Simulation summary

VNa₃Se₄ (#121) by r2SCAN+rVV10 → volume 30.0 Å³ per atom
Al₃SrSi (#129) by r2SCAN meta-GGA → volume 21.3 Å³ per atom
SnAlGaMgN₄ (#82) by r2SCAN meta-GGA → volume 12.3 Å³ per atom
NiFe₄Sb₄ (#87) by r2SCAN meta-GGA → volume 18.8 Å³ per atom
SrZn15TeS15 (Pmn21) by r2SCANh → volume 20.8 Å³ per atom
EuZn₇Ni₈C₃₂N₃₂ (#121) by r2SCAN meta-GGA → volume 18.3 Å³ per atom
Na4Sn3GeP4 (P3m1) by r2SCAN+rVV10 → volume 24.4 Å³ per atom
V14Mo14O76Se (R3) by r2SCAN+rVV10 → volume 13.8 Å³ per atom
SnPBr (P41) by r2SCAN+rVV10 → volume 29.5 Å³ per atom
HfNF (#59) by r2SCAN+rVV10 → volume 12.9 Å³ per atom
2H-TaS2 (P63/mmc), no spin by r2SCAN+rVV10 → volume 19.4 Å³ per atom; vs experimental value: TaS2 (P63/mmc): volume = 19.18 Å³/atom (diffraction)
RhLuO₃ (#29) by r2SCAN meta-GGA → volume 11.6 Å³ per atom